1. W₂MoCrN₄ (space group P3̄m1), uniaxial strain ∥ [112̄0]: +1.5%: PBEsol (remark: doubtful) volume per atom 9.6 Å3/atom
2. ordered BaZr₀.₅Ti₀.₅O₃ (space group Fm3̄m), biaxial ε_∥ = +1%, (001) plane: r2SCAN volume per atom 13.9 Å3/atom
3. ordered Sc₀.₅In₀.₂₅Ga₀.₂₅N (space group C2): LDA volume per atom 10.9 Å3/atom
4. TaW3Mo2N6 (space group P3m1), -0.8% biaxial strain in the (0001) plane: PBEsol volume per atom 10.0 Å3/atom
5. Ge₅C₃ (space group P3m1), at 4 GPa: LDA volume per atom 14.2 Å3/atom
6. HfSi₃O₈ (space group C222): PBEsol volume per atom 9.9 Å3/atom
7. AuBr (space group I4₁/amd), at 2 GPa: PBE volume per atom 28.2 Å3/atom [experimental value: AuBr (I41/amd) at ambient pressure: volume 27.85 Å³/atom (diffraction)]
8. Ge5Si11 (space group Pm), +2% biaxial strain in the (010) plane: Tersoff (force field) volume per atom 21.4 Å3/atom
9. NbCoAl2 (space group P4/mmm): PET-OMat-S (machine-learned potential) volume per atom 14.6 Å3/atom
10. rock-salt VO (space group Fm3̄m): PBE volume per atom 9.3 Å3/atom [experimental value: volume 8.57 Å³/atom (diffraction)]
11. ordered AsGa₀.₅Al₀.₅N₂ (space group P3m1): SevenNet-l3i5 (machine-learned potential) (remark: doubtful: it relaxed to a cell whose proportions differ from the given one's by over 8%) volume per atom 13.2 Å3/atom
12. TaPF (space group P3m1): LDA volume per atom 15.4 Å3/atom